First-principles data

## TaYSe4 (space group P-6m2, hexagonal)
rev-vdW-DF2 results
atomic volume: 24.6 Å^3/atom

## germanium diselenide (space group P-3m1, trigonal)
r2SCAN+rVV10 results
atomic volume: 23.1 Å^3/atom

## Al2ScYO6 (space group P21/c, monoclinic), external pressure of 7.5 GPa
PBEsol results
atomic volume: 10.8 Å^3/atom

## In3GaSe3S (space group P3m1), at 1 GPa
r2SCAN+D3(BJ) results
atomic volume: 26.7 Å^3/atom

## ordered W0.75Mo0.25S1.75Se0.25 (space group P3m1, trigonal), -0.5% uniaxial strain parallel to [1-100]
PBE+D3(BJ) results
atomic volume: 17.6 Å^3/atom

## 10H-zinc sulphide
PET-OMat-S (machine-learned potential) results
atomic volume: 20.2 Å^3/atom
measured: volume 19.76 Å³/atom (10-layer polytype, diffraction)

## ordered Ga0.4Al0.6P0.4As0.6 (space group Cm, monoclinic)
PET-OMat-S (machine-learned potential) results
atomic volume: 22.5 Å^3/atom

## MnVAsPb (space group P3m1, trigonal)
PBEsol results
atomic volume: 16.9 Å^3/atom

## Zr2CN (space group P4/mmm, tetragonal), +1.5% uniaxial strain parallel to [100]
PBEsol results
atomic volume: 12.4 Å^3/atom

## SnSi2O6 (space group C2, monoclinic), biaxial ε∥ = -1.2%, (010) plane
rigid-ion Morse (force field) results
remark: doubtful: it relaxed to a cell whose proportions differ from the given one's by over 8%
atomic volume: 14.5 Å^3/atom

## AuZnScC2 (space group P-4m2, tetragonal)
PBE results
atomic volume: 15.3 Å^3/atom

## K2AuAs (space group Cmcm), -1% biaxial strain in the (001) plane
PBEsol results
atomic volume: 28.5 Å^3/atom

## zinc-blende gallium nitride
LDA results
atomic volume: 11.5 Å^3/atom
measured: GaN (P63mc): volume 11.52 Å³/atom (diffraction)

## Co3Hf3Ge2Si (space group P-62m, hexagonal)
PET-OMat-S (machine-learned potential) results
atomic volume: 14.9 Å^3/atom

## titanium (space group Im-3m, cubic)
revPBE results
atomic volume: 17.6 Å^3/atom
measured: volume 17.68 Å³/atom (298 K, diffraction)

## Ta4N5 (space group I4/m, tetragonal)
PBE results
atomic volume: 11.3 Å^3/atom